Calculated properties

crystal; space group; system; method; remark; result; experiment
Mo4ReS9Te; Cm; freestanding sheet, 1 monolayer; rVV10; -; formation energy -0.67 eV/atom; -
TaMoRh3Co3; P-6m2; neutral cobalt-on-rhodium antisite, periodic cell with 24 atoms; DFT (r2SCAN); doubtful; net spin moment of the cell 10.09 μB; -
cobalt distannide (CoSn2); I4/mcm; (101) slab, 10.2 Å thick film; DFT (PBEsol); -; theoretical band gap 0.00 eV; -
Y3NbRu4; P4/mmm; (110) slab, 6.9 Å thick film; hybrid DFT (HSE06); -; work function 3.87 eV; -
MnFeNi2; R3m; -; DFT (PBEsol); doubtful; net magnetic moment 0.09 μB/atom; -
Nb8Pd; I4/mmm; neutral niobium vacancy (14-fold site), 27-atom supercell, Pd-rich conditions; hybrid DFT (HSE06); doubtful: it includes the strain energy of another functional's geometry; formation energy 3.20 eV; -
Nb8V2Mo; C2/m; -; hybrid DFT (HSE06); -; theoretical band gap 0.00 eV; -
InAl2As3; P1; neutral aluminum-on-indium antisite (site 2 of 2), periodic cell with 24 atoms; DFT (PBEsol); -; "theoretical widest gap near the Fermi level 1.022 eV; theoretical gap between filled and empty levels 1.022 eV"; -
Cs2NiCl5; I4mm; -; optPBE-vdW; -; "hole mass (harmonic mean over directions) 1.979 m_e; largest spin moment on one atom 0.668 μB"; -
HfPtSi; P21/m; -; DFT (r2SCAN); -; volume 16.0 Å³/atom; HfPtSi (Pnma): volume = 15.91 Å³/atom (diffraction)
La2GaTe; Cmcm; (001) slab, 8.7 Å thick film; DFT (r2SCAN); -; density of states within about 0.2 eV of the Fermi level 0.779 states/eV per atom; -
PdNiF6; R-3; (11-20) slab, 4.9 Å thick film; DFT (PBEsol); -; largest spin moment on one atom 1.585 μB; -
Pt2CuAl; P4/mmm; neutral aluminum-on-platinum antisite, periodic cell with 32 atoms; optB88-vdW; -; density of states within about 0.4 eV of the Fermi level 0.258 states/eV per atom; -
CsVCl6; F-43m; (110) slab, 10.6 Å thick film; hybrid DFT (HSE06); -; "mean distance to the nearest neighbour 2.407 Å; distance between the film's outermost nuclei 10.67 Å; shortest distance between two atoms 2.201 Å"; -
Ba8Sb4OH2; I4/mmm; neutral barium vacancy (next to 4 H), vs. pure elements, 30 atoms/cell; DFT (PBEsol); -; formation energy 3.55 eV; -
Nb3PS6; P21/m; -; DFT (r2SCAN); -; density of states within about 0.4 eV of the Fermi level 0.416 states/eV per atom; -
MgMnBi2S4Br2; C2/m; (100) slab, 12.5 Å thick film; hybrid DFT (HSE06); not the ground state; ionization energy 5.18 eV; -
Sc4Ag2ZnAl; R-3m; neutral silver vacancy, vs. pure elements, 32 atoms/cell; r2SCAN+SOC; doubtful: it includes the strain energy of another functional's geometry; formation energy 1.45 eV; -
tritin tetroxide (Sn3O4); P21/c; zirconium on the tin site (6-fold site), 8.33% Zr-doped; HSE06+D3; -; "theoretical widest gap near the Fermi level 2.600 eV; theoretical gap between filled and empty levels 2.600 eV"; Sn3O4 (P21/c): band gap = 2.46 eV (powder, nanostructure, UV-vis diffuse reflectance)
Ti3SiCN; P-3m1; O substituting for C, 1 in 8; DFT (r2SCAN); doubtful; substitution energy -3.45 eV; -
Y6As2PTe3; P-1; neutral yttrium vacancy (next to 2 As, 1 P and 3 Te), vs. pure elements, 36 atoms/cell; r2SCAN+D3(BJ); -; formation energy 2.85 eV; -
ZrCuGa; Pnma; (100) slab, 6.5 Å thick film; DFT-LDA; -; work function 4.81 eV; -
CaLa2InO; P4/mmm; neutral oxygen vacancy, vs. pure elements, 30 atoms/cell; DFT (PBEsol); -; formation energy 6.87 eV; -
PtAu15; P-6m2; neutral gold vacancy (site 1 of 5), 32-atom supercell, Pt-rich conditions; DFT (r2SCAN); -; formation energy 0.29 eV; -